Simulation summary

| compound | space group | case | method | remark | result | experiment |
|---|---|---|---|---|---|---|
| Sn$_{2}$Ba$_{7}$Li$_{2}$P$_{12}$O$_{40}$ | P$\bar{1}$ | - | MACE-MPA-0 (machine-learned potential) | - | K$_{0}$ 36 GPa | - |
| MgMnZn2N | P4/mmm, No. 123 | in the MgMnNi2N lattice | PBEsol+DMFT | - | highest long-lived on-site d-electron moment in the paramagnetic (PM) phase 1.635 μ_B; largest instantaneous d-shell magnetic moment 2.367 μ_B; mass enhancement factor 3.001 | - |
| bromine (Br) | I4/mmm | - | LDA (VWN) | - | DOS within ~0.2 eV of E$_{F}$ 0.434 states/eV per atom; average Fermi velocity 12.59 10⁵ m/s | - |
| MnMoF$_{5}$ | C2/c | - | GW (G0W0@r²SCAN) | - | calculated band-gap energy 4.61 eV | - |
| Zr$_{3}$S$_{2}$Se$_{2}$Te$_{2}$ | P$\bar{3}$m1 | +1% equibiaxial strain in (0001) | r²SCAN+D3(BJ) | doubtful: the gap is so narrow that the bands may be crossed or inverted | calculated band-gap energy 0.04 eV | - |
| Bi$_{2}$Sn$_{2}$InTl | Cm | - | LDA | - | calculated band-gap energy 0.00 eV | - |
| NaMoGa2F6 | Fm-3m | - | r2SCAN | - | electron effective mass m* 0.53 m_0 | - |
| InCu$_{2}$Sc$_{2}$ | P4/mbm | - | PBEsol | - | formation energy -0.40 eV/atom | - |
| MnN$_{2}$Se$_{2}$ | C2/m | up-up-down magnetic order | PBEsol+SOC | - | magnetic moment per atom 0.19 μB/atom | - |
| TaGd$_{6}$O$_{12}$ | R$\bar{3}$ | - | MACE-MPA-0 (machine-learned potential) | - | cell volume per atom 14.3 Å3/atom | - |
| MgCd$_{5}$STe$_{5}$ | Pmm2 | - | PET-OMat-S (machine-learned potential) | - | cell volume per atom 34.2 Å3/atom | - |
| Mn2Co4AlGe | R-3m | - | r2SCAN | - | c$_{13}$ 96.48 GPa; c$_{33}$ 420.1 GPa; c$_{44}$ 100.2 GPa; maximum spin magnetic moment on a single atom 3.073 μ_B; Hill-averaged Poisson ratio 0.261; longitudinal wave velocity of the polycrystalline aggregate 6.647 km s⁻¹ | - |
| plutonium (Pu) | Fddd | +3.6% equibiaxial strain in (010) | HSE06 | - | calculated band-gap energy 0.00 eV | unstrained Pu (γ, orthorhombic, Fddd): band gap 0 eV (metallic, no gap) |
| RuZr2N | Immm | - | PBEsol+DMFT | - | highest long-lived on-site d-electron moment in the paramagnetic (PM) phase 0.133 μ_B; largest instantaneous d-shell magnetic moment 1.530 μ_B; mass enhancement factor 1.077 | - |
| Co$_{3}$Si | P6$_{3}$/mmc | - | r²SCAN+rVV10 | - | DOS within ~0.2 eV of E$_{F}$ 0.896 states/eV per atom | - |
| AlSiGe$_{2}$C$_{3}$N | Pm | - | LDA | - | hole effective mass (harmonic mean over directions) 0.605 m_0 | - |
| bridgmanite (magnesium metasilicate) | - | - | r2SCAN | - | a-axis length 4.932 Å; lattice parameter b 6.897 Å; length of lattice vector c 4.769 Å; crystal density 4.111 g cm⁻³; average nearest-neighbor distance ⟨d$_{NN}$⟩ 1.834 Å | a = 4.933, b = 6.902, c = 4.78 Å (298 K, diffraction, on the paper's own axes), density 4.108 g/cm³ (orthorhombic perovskite) |
| CdSe | R3m | - | PET-MAD-S 1.6 (machine-learned potential) | - | Voigt–Reuss–Hill shear modulus 15.91 GPa; E$_{VRH}$ 43.00 GPa; c$_{11}$ 71.90 GPa; c$_{12}$ 38.61 GPa; c$_{13}$ 34.04 GPa; c$_{33}$ 76.37 GPa | CdSe (P63mc): shear modulus 15.29 GPa (polycrystal, 295 K, from pulse-echo speeds of sound), Young's modulus 50 GPa |
| Fe$_{2}$YLaCSi$_{2}$ | Cm | -1.2% [010] uniaxial strain | r2SCAN | - | a-axis length 10.78 Å; lattice parameter b 3.925 Å; length of lattice vector c 6.954 Å; crystal density 5.862 g cm⁻³; average nearest-neighbor distance ⟨d$_{NN}$⟩ 2.163 Å; shortest bond length from C to its first coordination sphere 1.780 Å | - |
| Ti$_{4}$Bi$_{2}$NaKO$_{12}$ | Amm2 | - | HSE06 | - | formation energy -2.55 eV/atom | - |
| NaKCsAs | P$\bar{3}$m1 | - | PBEsol | - | Voigt–Reuss–Hill shear modulus 8.41 GPa; E$_{VRH}$ 20.70 GPa; c$_{11}$ 31.34 GPa; c$_{12}$ 10.27 GPa; c$_{13}$ 8.66 GPa | - |
| V$_{2}$MgO$_{2}$F$_{8}$ | C2/m | +2% equibiaxial strain in (001) | rev-vdW-DF2 | - | calculated minimum direct energy gap 3.210 eV | - |
| Mg3HgZnSe5 | R3m | - | PBEsol | - | cell volume per atom 25.9 Å3/atom | - |
| Sn$_{2}$Pb$_{5}$Se$_{7}$ | Immm | 48% unlike-species pairs, Immm ordering | BLYP | doubtful: it includes the strain energy of another functional's geometry | formation energy -0.58 eV/atom | - |
| VMn3Se6 | R-3 | -1.6% biaxial strain in the (0001) plane | r2SCAN | - | a-axis length 6.339 Å; length of lattice vector c 17.73 Å; crystal density 5.567 g cm⁻³; average nearest-neighbor distance ⟨d$_{NN}$⟩ 2.541 Å; shortest bond length from Se to its first coordination sphere 2.536 Å; longest Se–X distance (X = first-shell neighbor) 2.617 Å | - |
| Nb2SSeTe2 | P3m1 | - | LDA | - | DOS within ~0.2 eV of E$_{F}$ 1.092 states/eV per atom | - |
| CdI2-type zirconium diselenide | - | under 0.5 GPa pressure | LDA | - | calculated band-gap energy 0.00 eV | ZrSe2 (C6 (CdI2 type), P-3m1) at ambient pressure: optical gap 1.2 eV (298 K) |
| SnTiS$_{2}$Se$_{2}$ | P$\bar{3}$m1 | - | HSE06+D3 | - | a-axis length 3.607 Å; length of lattice vector c 24.55 Å; crystal density 4.666 g cm⁻³; average nearest-neighbor distance ⟨d$_{NN}$⟩ 2.533 Å | - |
| MoW$_{2}$ZrSi$_{4}$ | C2/m | - | MACE-MPA-0 (machine-learned potential) | doubtful: it relaxed to a cell whose proportions differ from the given one's by over 8% | K$_{0}$ 177 GPa | - |
| SnPt$_{2}$Pu$_{2}$ | P4/mbm | - | LDA | - | magnetic moment per atom 2.02 μB/atom | - |
| Al$_{10}$Ru$_{2}$NbTaTi$_{2}$ | I4/mmm | - | r2SCAN | - | cell volume per atom 15.3 Å3/atom | - |
| NiUP$_{2}$ | P4/nmm | - | rMS-RPBEl | doubtful: it includes the strain energy of another functional's geometry | formation energy -0.70 eV/atom | - |